PBEsol+D3 gives bütschliite K2CaC2O6 (under uniaxial strain of +4.5% in the [1-100] direction, other dimensions fixed) a calculated smallest direct gap of 4.202 eV.
MACE-MPA-0 (machine-learned potential) gives cubic perovskite PbTiO3 (Pmmm initial structure) an energy relative to the Pm-3m structure of 0.00 meV/atom.
HSEsol predicts that tetragonal KCuO (space group I4/mmm, tetragonal) has a calculated smallest direct gap of 2.913 eV.
HSE06 predicts that orthorhombic Pb2TiRuO6 (space group Pmm2, orthorhombic) has a calculated band gap of 0.00 eV.
PBE gives face-centered cubic Sr a volume of 54.8 Å³/atom. In the lab, it shows a volume of 56.32 Å³/atom (diffraction).
RPBE gives trigonal YbGeP2 (space group P3m1, trigonal) (pressure: 4 GPa) a calculated band gap of 0.00 eV.
PBEsol gives a free-standing 2D crystal of PdBr2 a density of states within about 0.2 eV of the Fermi level of 2.050 states/eV per atom.
PET-OMat-S (machine-learned potential) predicts that orthorhombic Fe3Co3Pb2C2 (space group Pmmm, orthorhombic) has a volume of 11.9 Å³/atom.
PBEsol predicts that cubic Ta3Ag (space group Pm-3m, cubic) (remark: without LO-TO splitting) has a highest zone-center phonon of 194 cm-1.
PET-OMat-S (machine-learned potential) gives rhombohedral PbCdSeTe (space group R3m, rhombohedral) (biaxially strained by +1.2% in the (10-10) plane) a volume of 29.7 Å³/atom.
PBE gives monoclinic NaLiTaNbO6 (space group C2, monoclinic) (-1% axial strain in the [001] direction) a hole mass (harmonic mean over directions) of 1.944 m_e, an energy relative to the unstrained cell of 0.553 meV/atom and a uniaxial stress, positive in tension of -0.980 GPa.
MACE-MPA-0 (machine-learned potential) predicts that tetragonal SnTiSe4 (space group I-4, tetragonal) has a shear modulus (Hill average) of 2.44 GPa, a Young's modulus (Hill average) of 5.63 GPa, an elastic constant C11 of 6.35 GPa, an elastic constant C12 of -3.02 GPa, an elastic constant C13 of 2.83 GPa and an elastic constant C33 of 16.82 GPa.
optB88-vdW predicts that baddeleyite-type TiO2 (space group P21/c) (remark: doubtful) has a hole mass (harmonic mean over directions) of 2.930 m_e. Experiment gives TiO2 (anatase, I41/amd) a hole mass of 0.8 m_e.
HSE06@PBE predicts that orthorhombic InAl3P2As2 (space group Pmm2, orthorhombic) has a calculated band gap of 1.80 eV.
PBEsol+D3(BJ) gives trigonal Ga2TeSe (space group P3m1, trigonal) (P3m1 site ordering, fraction of unlike pairs = 33%) (remark: doubtful: it includes the strain energy of another functional's geometry) an energy relative to the P3m1 order with 0% unlike pairs of 0.744 meV/atom.
HSE06 gives cubic Li2CuSb (space group F-43m, cubic) (+2% (001) biaxial strain, out-of-plane dimension fixed) a calculated smallest direct gap of 1.792 eV.
r²SCAN+rVV10 predicts that tetragonal ZnSn3O4 (space group I4mm, tetragonal) has a calculated band gap of 1.47 eV.
PBE gives monoclinic Zr3Si3N8 (space group Pm, monoclinic) (in the Ge3Si3N8 lattice) (remark: doubtful) an electron effective mass of 0.96 m_e.
PBE+D3(BJ) gives trigonal Ta3VSe8 (space group P3m1, trigonal) a formation energy of -0.77 eV/atom.
HSE03 predicts that orthorhombic Te3O4 (space group Pmmm, orthorhombic) (pressure: 4 GPa) has a calculated band gap of 0.37 eV.
PBEsol gives Bi-IV a volume of 30.7 Å³/atom. In experiments on Bi (R-3m), the volume is 35.38 Å³/atom (diffraction).
EAM (force field) predicts that trigonal PtCu2 (space group P-3m1, trigonal) (remark: without LO-TO splitting) has a highest zone-center phonon of 245 cm-1.
LDA gives trigonal Ga2SiTe (space group P3m1, trigonal) (biaxially strained by +2% in the (0001) plane) an energy relative to the unstrained cell of 8.757 meV/atom and a mean in-plane stress, positive in tension of 2.658 GPa.
MACE-MPA-0 (machine-learned potential) predicts that orthorhombic GaB2N2P (space group Amm2, orthorhombic) (remark: doubtful: it includes the strain energy of another functional's geometry) has a formation energy of -0.22 eV/atom.
HSE03 predicts that trigonal Au2NaClBr2 (space group P3m1, trigonal) (pressure: 1 GPa) has a calculated smallest direct gap of 0.848 eV.
PBEsol predicts that monoclinic Nb3ZrCN3 (space group Pm, monoclinic) (biaxially strained by +1.2% in the (001) plane) has a calculated band gap of 0.00 eV.
r2SCAN predicts that GaAlO3 (space group R32) has a formation energy of -2.68 eV/atom.
PET-OMAD-S (machine-learned potential) gives trigonal MnCo2 (space group P-3m1, trigonal) (pressure: 5 GPa) (remark: without LO-TO splitting) a highest zone-center phonon of 332 cm-1.
LDA gives tetragonal PdPt2Si3 (space group P4mm, tetragonal) a density of 11.42 g/cm³, a mean distance to the nearest neighbour of 2.425 Å, a lattice constant a of 3.383 Å, a lattice constant c of 14.77 Å and a mean distance from the Pt site to its 10 nearest neighbours of 2.675 Å.
r²SCAN+SOC predicts that tetragonal NbWAl6 (space group P4/mmm, tetragonal) (pressure: 8 GPa) has a density of states within about 0.2 eV of the Fermi level of 0.373 states/eV per atom.
PBEsol predicts that Cs2TiF6 (space group P-3m1) (-1.5% biaxial strain in the (0001) plane) has an energy relative to the unstrained cell of 1.346 meV/atom and a mean in-plane stress, positive in tension of -0.778 GPa.
MACE-MPA-0 (machine-learned potential) gives MgCu2O4 (space group R3m) a volume of 10.5 Å³/atom.